Simulation summary

With rVV10, we obtain for C2HgN2 in I-42d a volume per atom of 20.3 Å3/atom. When C2HgN2 (I-42d) is measured, the volume is 20.90 Å³/atom (diffraction).

Calculations on Cu3DyB2 in P6/mmm with PBEsol yield a ΔHf of 0.02 eV/atom.

With WC, we obtain for Au4PdY in F-43m (remark: doubtful: it includes the strain energy of another functional's geometry) a ΔHf of -0.47 eV/atom.

With PBEsol, we obtain for In3AuSr4 in Pmm2 (remark: doubtful: it relaxed to a cell whose proportions differ from the given one's by over 8%) a lowest zone-center optical phonon frequency (negative if imaginary) of 28.57 cm^-1.

With rev-vdW-DF2, we obtain for RhSeSO8 in Cm a ΔHf of -0.84 eV/atom.

With GFN1-xTB (tight binding), we obtain for Ge5Si2 in R3m a calculated electronic band gap of 0.19 eV.

With PBEsol, we obtain for Bi5InSr2 in I4/mmm an electronic density of states near the Fermi level (within about 0.2 eV) of 0.556 states/eV per atom.

With HSE06, we obtain for RbKH2S2O6 in P1 (+1.5% uniaxial strain along [001]) an a-axis lattice constant of 5.000 angstrom, a length of lattice vector b of 5.850 angstrom, a lattice constant c of 6.809 angstrom, a ρ of 2.621 g/cc, an average nearest-neighbor distance of 1.547 angstrom and a shortest S nearest-neighbour distance of 1.478 angstrom.